formula	space group	case	functional	remark	E$_{vac}$ − E$_{CBM}$ [eV]	expt.
rhombohedral PbBrI	R3m	2D sheet, 1 layer	vdW-DF-cx	doubtful	3.53	-
rhombohedral CdCl$_{2}$	R$\bar{3}$m	2D sheet, 2 layers	revPBE+D3(BJ)	-	3.98	-
pyrite-type OsSe$_{2}$	-	(001) facet, 8.9 Å film	PBEsol	-	4.54	-
GaNbO4	I-4m2	(100) surface, 5.7 Å film	r²SCAN	-	4.48	-
zinc blende SnC	-	(110) facet, 8.9 Å film, hydrogen-capped	PBEsol	-	2.77	-
rhombohedral CdSiN$_{2}$	R3m	(11$\bar{2}$0) facet, 9.5 Å film	PBE	-	4.67	-
WSeTe	-	neutral Se vacancy in a sheet, 36-atom cell	revPBE	doubtful	4.06	-
tetragonal Cd$_{2}$SSe	P4/mmm	(110) facet, 5.5 Å film	PBEsol	-	4.66	-
ordered AlTe0.25Se0.25S0.5	-	free-standing 2D crystal	r²SCAN	doubtful	3.78	-
tetragonal SrCaPCl	P4/mmm	(110) facet, 12.1 Å film	rSCAN	-	2.54	-
ZnGa$_{2}$S$_{4}$	-	(101)-oriented slab, about 9 Å thick (on the ordered crystal's own axes)	LDA	-	4.49	-
wurtzite GaN	P6$_{3}$mc	(10$\bar{1}$0) facet, 5.5 Å film	PBEsol	-	3.89	electron affinity = 4.06 eV ((10-10) face, scanning tunnelling spectroscopy in vacuum)